DFT results

When intermetallic Mn3Ni6InGa2 (#164) (+1.2% biaxial strain in the (0001) plane) is calculated with GGA-PBE, the cell volume per atom is 13.0 Å³ per atom. When ordered Ge0.5Si0.5O2 (#65) (+1.2% uniaxial strain along [001]) is calculated with GGA-PBEsol, the lattice parameter along the a axis is 6.036 Å, the lattice constant b is 6.109 Å, the c-axis length is 2.818 Å, the density ρ is 5.264 g/cc, the average nearest-neighbor distance is 1.811 Å and the minimum first-shell distance around Ge is 1.869 Å. We ran PBE0@PBE on tin carbide (SnC3) (#115) (-0.8% uniaxial strain along [001]) and found that its calculated bandgap energy is 1.85 eV. We ran r²SCAN on IrMoSiGe (#25) (at 9 GPa) and found that its maximum first-shell Si–neighbour separation r_max is 3.044 Å and its change in cell volume is -3.462 %. When ordered W0.5Mo0.5Se0.25Te1.75 (#156) is calculated with PW91, the conduction-band effective mass is 0.60 m_e. We ran MACE-MPA-0 (machine-learned potential) on Ti2CeGe2Sb (#99) and found that its formation energy per atom is -0.44 eV/atom. We ran PBE+SOC on MgAgAs-type PtTiGe (-0.8% biaxial strain in the (001) plane) (remark: doubtful) and found that its conduction-band effective mass is 0.49 m_e. When vanadium molybdenum nitride (VMo3N4) (#10) is calculated with GGA-PBEsol, the cell volume per atom is 9.5 Å³ per atom. We ran PET-MAD-S 1.6 (machine-learned potential) on ordered Si0.5Ge0.5 (#164) and found that its lowest ω_opt(Γ) (< 0 if imaginary) is 94.50 cm⁻¹. We ran AM05 on fluorite CdF2 (Fm-3m) (+2.4% biaxial strain in the (111) plane) and found that its calculated bandgap energy is 2.80 eV. In experiments on unstrained CdF2 (Fm-3m), the band gap is 7.8 eV (an indirect gap, at an unstated temperature). We ran HSE06@PBE on lanthanum yttrium gallium oxide (LaYGa2O6) (#123) (at 6 GPa) (remark: doubtful: the pseudopotential, basis or grid may have caused an error) and found that its calculated bandgap energy is 4.85 eV. We ran GGA-PBEsol on CsCl-type HgCa (#221) and found that its cell volume per atom is 25.8 Å³ per atom. We ran r²SCAN on SnGe10Si (Pm) and found that its formation energy per atom is 0.03 eV/atom. We ran LDA on tellurium (#221) (at 1.5 GPa) and found that its cell volume per atom is 29.7 Å³ per atom. Measurements on Te (P3221) at ambient pressure find a volume of 33.77 Å³/atom (diffraction). We ran PET-OMAD-S (machine-learned potential) on ordered Pt2Ge0.25Si0.75 (#10) (+1% biaxial strain in the (001) plane, other dimensions held) and found that its strain-induced change in total energy is 4.498 meV per atom and its mean in-plane stress (negative in compression) is 4.504 GPa. We ran PW91 on AlFeNSb (#156) and found that its density of states within about 0.2 eV of the Fermi energy is 0.563 states/eV per atom and its average vF is 5.032 10⁵ m/s.